First-principles data

(100) Ni2Al3Si surface (space group P-4m2, tetragonal), treated as non-magnetic
functional: r2SCAN
surface energy per unit area: 1.71 J m⁻²

(100) MgGeTeO6 surface (space group P42nm, tetragonal)
functional: r2SCAN
IP: 8.24 eV

chalcopyrite ZnSiP2 (space group I-42d)
functional: HSE06
theoretical lowest direct bandgap: 1.98 eV
experiment: smallest direct gap 3.03 eV (80 K, thermoreflection)

Li2NiGeO4 (space group P2/c)
functional: r2SCAN
maximum local magnetic moment: 1.62 Bohr magnetons
spontaneous magnetization: 0.00 T
energy gain of the FM state over the most stable alternative spin configuration: -4 meV per magnetic atom

La2YGa3Al2O12 (space group I41/acd)
functional: r2SCAN
magnetization M: 0.00 Bohr magnetons per atom

ZnWO4 (space group C2/m, monoclinic)
functional: r2SCANh
theoretical energy band gap: 3.55 eV

SrAl4SnTe8 (space group C2, monoclinic)
functional: PBE0
theoretical lowest direct bandgap: 3.01 eV
theoretical band gap including spin-orbit coupling: 2.49 eV
mass density: 4.83 g/cm^3

Sr2PbTiO6 (space group P21/c)
functional: r2SCAN, without spin-orbit coupling, over all directions
CBM effective mass: 0.49 m0

Ba3Sn2O5S2 (space group I4/mmm)
functional: HSE06
theoretical energy band gap: 1.62 eV

Cs4CdGa12Sb6P4 (space group I-43m, cubic), temperature: 900, bands: hse06, carriers: electrons, doping: 19
functional: phonons at Γ and the response to a field (r2SCAN)
low-frequency dielectric constant used as input to AMSET: 17.0
effective polar-mode energy Epo: 22 meV

(01-12) LaNb7O19 surface (space group P321, trigonal)
functional: r2SCAN
surface energy per unit area: 1.16 J m⁻²

VO (space group Pbcm, orthorhombic)
functional: r2SCAN
bulk modulus: 189 GPa

Nb2MoSe (space group P4/nmm), spin-orbit: if heavy
functional: linear response in r2SCAN
r2SCAN e-ph coupling parameter λ (incl. SOC correction, if any): 0.94

K2CaHgBiAs (space group Pmc21, orthorhombic)
functional: r2SCAN+rVV10
average volume per atom: 29.7 A^3/atom

(102) Sr6GeN2Se surface (space group Pmn21, orthorhombic)
functional: r2SCAN
remark: may be polar
surface energy per unit area: 0.73 J m⁻²

PtP2 (space group R-3m, rhombohedral)
functional: r2SCAN+D4
elastic shear modulus: 68 GPa
Young modulus: 179 GPa

WO2 (space group Pmn21, orthorhombic)
functional: HSE06
average volume per atom: 11.0 A^3/atom
experiment: WO2 (P21/c): volume 11.09 Å³/atom (diffraction)

(10-10) Sr2PtIn2As3 surface (space group P-6m2, hexagonal)
functional: r2SCAN
surface energy per unit area: 0.79 J m⁻²

YScSi2O4N2 (space group C2/c, monoclinic), temperature: 300
functional: r2SCAN
lattice thermal conductivity along the most conductive direction at room temperature (BTE, r2SCAN): 13.35 W m⁻¹ K⁻¹
average LTC at room temperature excluding isotope scattering, from r2SCAN Boltzmann transport calculations: 10.41 W m⁻¹ K⁻¹
fractional four-phonon contribution to the inverse lifetime of heat-carrying phonons at room temperature from Boltzmann transport theory at the r2SCAN level: 2.7 %
phonon mean-free-path at a normalised accumulated thermal conductivity of 0.5 at room temperature (Peierls–Boltzmann equation, r²SCAN): 56.7 nm
r2SCAN phonon thermal conductivity in the a direction at room temperature from Boltzmann transport theory: 9.89 W m⁻¹ K⁻¹
b-axis κl at room temperature obtained by solving the BTE with the r²SCAN functional: 8.10 W m⁻¹ K⁻¹

Mg4V2O9 (space group P-3c1, trigonal)
functional: Boltzmann equation in the hybrid HSE06
relative weight of the Wigner coherence term in κ_lat at room temperature (BTE with the HSE06 hybrid functional): 18.63 %
κL anisotropy (max/min) at room temperature from the HSE06 phonon BTE: 1.14
min. principal κL (300 K, BTE, HSE06): 4.70 W m⁻¹ K⁻¹
average phonon linewidth-to-frequency ratio at room temperature from the Boltzmann transport equation with HSE06: 2.95 %
mean phonon thermal conductivity at room temperature from Boltzmann transport with the HSE06 hybrid functional: 4.92 W m⁻¹ K⁻¹
average lattice thermal conductivity at room temperature for a grain size of 20 nm (HSE06): 2.8 W m⁻¹ K⁻¹

(100) gamma′-Co4N surface
functional: r2SCAN
surface energy per unit area: 1.82 J m⁻²

SrSn2S3 (space group Imm2)
functional: r2SCAN+rVV10
theoretical Kane parameter Ep for the transition across the lowest direct bandgap: 1.94 eV

LiSi3As3 (space group Pbam, orthorhombic), temperature: 300
functional: r2SCAN+rVV10
lattice thermal conductivity along the most conductive direction at room temperature (BTE, r2SCAN): 20.46 W m⁻¹ K⁻¹
average LTC at room temperature excluding isotope scattering, from r2SCAN Boltzmann transport calculations: 9.01 W m⁻¹ K⁻¹
fractional four-phonon contribution to the inverse lifetime of heat-carrying phonons at room temperature from Boltzmann transport theory at the r2SCAN level: 11.5 %
phonon mean-free-path at a normalised accumulated thermal conductivity of 0.5 at room temperature (Peierls–Boltzmann equation, r²SCAN): 83.9 nm
r2SCAN phonon thermal conductivity in the a direction at room temperature from Boltzmann transport theory: 4.60 W m⁻¹ K⁻¹
b-axis κl at room temperature obtained by solving the BTE with the r²SCAN functional: 1.65 W m⁻¹ K⁻¹

Ga4GeN5 (space group I-4)
functional: r2SCAN+rVV10
lowest principal plasma energy: 3.80 eV
ωp,mid/ωp,max (principal values): 0.93
solar absorptance αs (flat surface): 54 %
visible light transmittance of a film 10 nm thick: 96 %
quasi-static Q_LSPR (−ε1/ε2) at 633 nm: 0.00
reflectance at 633 nm: 1 %